Computed values

DFT-HSE06 predicts that Ba3PdPt2Mn3Ga3 (Cm) (remark: doubtful: it includes the strain energy of another functional's geometry) has a formation energy per atom of -0.6 eV/atom.
PET-OMAD-S (machine-learned potential) gives hexagonal Pd-Au-Zn compound Pd<sub>2</sub>AuZn<sub>6</sub> (P-62m) a G<sub>VRH</sub> of 25.51 GPa, a Hill-averaged Young's modulus of 71.41 GPa, an elastic stiffness coefficient c<sub>11</sub> of 176.9 GPa, an elastic stiffness coefficient c<sub>12</sub> of 128.7 GPa, an elastic stiffness coefficient c<sub>13</sub> of 82.01 GPa and an elastic stiffness coefficient c<sub>33</sub> of 149.8 GPa.
r2SCAN+rVV10+SOC predicts that a (0 0 1) slab of orthorhombic hafnium cobalt silicide (HfCoSi) (Pnma) (7.0-Å-thick slab) has an electronic density of states near the Fermi level (within about 0.2 eV) of 0.898 states/eV per atom.
HSEsol predicts that SrMgRh2Ge2 (P4mm) has an electronic density of states near the Fermi level (within about 0.4 eV) of 0.307 states/eV per atom.
DFT (LDA) predicts that a Te substitutional on I (Te<sub>I</sub>) in orthorhombic AuI (gold(I) iodide) (Cmme) (substitution level 1/16) (remark: doubtful: it includes the strain energy of another functional's geometry) has a substitution energy E<sub>sub</sub> of 1.4 eV.
DFT-PBEsol gives monoclinic CuMgSTe (Cc) a mean nearest-neighbour (NN) distance of copper for a coordination number of 2 of 2.207 Å and a mean nearest-neighbour (NN) distance of magnesium for a coordination number of 2 of 2.438 Å.
DFT-PBEsol gives an In substitutional on Si (In<sub>Si</sub>) in monoclinic Sc<sub>6</sub>SiS<sub>5</sub> (C2/m) (substitution level 1/4) a substitution energy E<sub>sub</sub> of 1.8 eV.
optB88-vdW gives Na substituting for Sn in Sr2SnO4 (P42/ncm) (1 in 4) a calculated maximum bandgap in the neighbourhood of the Fermi energy of 2.447 eV and a calculated energy of the lowest unoccupied state relative to the highest occupied state of 0.000 eV. Experimentally, undoped Sr2SnO4 (Cmce) has an optical gap of 4.6 eV (roughly, at an unstated temperature, by optical absorption).
DFT (LDA) gives the hexagonal Ca-Hg-Sn compound CaHgSn (10-10) surface (P6<sub>3</sub>mc) (8.3-Å-thick slab) an electronic density of states near the Fermi level (within about 0.2 eV) of 0.605 states/eV per atom.
r2SCAN+SOC gives Hf2Ti3Si4 (P21/c) (remark: doubtful: it includes the strain energy of another functional's geometry) a formation energy per atom of -0.9 eV/atom.
rev-vdW-DF2 gives monoclinic titanium tantalum niobium carbide (TiTa<sub>2</sub>Nb<sub>2</sub>C<sub>4</sub>) (Cm) an electronic density of states near the Fermi level (within about 0.4 eV) of 0.421 states/eV per atom.
DFT (LDA) gives the monoclinic Ag-Al compound Ag<sub>3</sub>Al<sub>5</sub> (0 1 0) surface (Cm) (5.8-Å-thick slab) an electronic density of states near the Fermi level (within about 0.2 eV) of 0.361 states/eV per atom.
DFT-r2SCAN gives a thin film exposing the (101) face of Zr-Ga compound Zr<sub>5</sub>Ga<sub>3</sub> (~7 Å thick, outermost Ga replaced by Al) an electronic density of states near the Fermi level (within about 0.2 eV) of 1.107 states/eV per atom.
sX-LDA predicts that a (0 1 0) slab of monoclinic Al<sub>2</sub>Te<sub>3</sub> (aluminum telluride) (Cc) (12.7-Å-thick slab) has a calculated band gap E<sub>g</sub> of 1.4 eV. Experiment gives bulk Al2Te3 (phase not stated) a band gap of 2.5 eV.
DFT-r2SCAN predicts that a (100) film of SrScP (about 10 Å thick (on the ordered crystal's own axes), with Y for the outermost Sc) has an electronic density of states near the Fermi level (within about 0.2 eV) of 0.646 states/eV per atom.
DFT (LDA) gives tetragonal strontium lead tin oxide (SrPb<sub>2</sub>SnO) (P4/mmm) a K<sub>0</sub> of 62 GPa.
DFT-HSE06 gives a neutral Zr vacancy (V<sub>Zr</sub>) in tetragonal Zr-Ti-Pd compound ZrTiPd (P4/mmm) (supercell size: 54 atoms, reference: pure elements) (remark: doubtful: it includes the strain energy of another functional's geometry) an E<sub>form</sub> of 3.6 eV.
DFT-r2SCAN predicts that neutral antisite C on the Al sublattice (C<sub>Al</sub>) in hexagonal titanium molybdenum aluminum carbide (TiMoAlC) (P6<sub>3</sub>mc) (supercell size: 32 atoms, reference: pure elements) has an E<sub>form</sub> of 4.5 eV.
optPBE-vdW predicts that a Fe substitutional on Cu (Fe<sub>Cu</sub>) in delafossite CuLaO<sub>2</sub> (R-3m) (substitution level 1/8) has a substitution energy E<sub>sub</sub> of 0.7 eV.
BEEF-vdW predicts that the rhombohedral La-Rh-Co compound La<sub>6</sub>RhCo (11-20) surface (R-3) (10.1-Å-thick slab) (remark: doubtful: it includes the strain energy of another functional's geometry) has a surface energy γ of 0.9 J/m2.
PBEsol0 predicts that a P substitutional on N (P<sub>N</sub>) in monoclinic Ga<sub>4</sub>NAs<sub>3</sub> (Pm) (substitution level 1/4) (remark: doubtful) has a calculated maximum bandgap in the neighbourhood of the Fermi energy of 0.294 eV and a calculated energy of the lowest unoccupied state relative to the highest occupied state of 0.294 eV.
r2SCAN+rVV10 predicts that a Ni substitutional on Cu (Ni<sub>Cu</sub>) in rhombohedral CuBa<sub>2</sub>O<sub>2</sub>F (R-3m) (substitution level 1/7) has a total spin moment per cell of 1 μB and a largest atomic spin magnetic moment of 0.826 μB.
r2SCAN+rVV10 predicts that a neutral Zr vacancy in Zr2PdNiCu2Ga2 (P-4m2) (32-atom cell, from the pure elements) has an E<sub>form</sub> of 0.8 eV.
DFT-HSE06 predicts that monoclinic lanthanum palladium platinum germanide (La<sub>6</sub>PdPt<sub>3</sub>Ge<sub>4</sub>) (C2) has an average volume per atom of 25 Å^3/atom.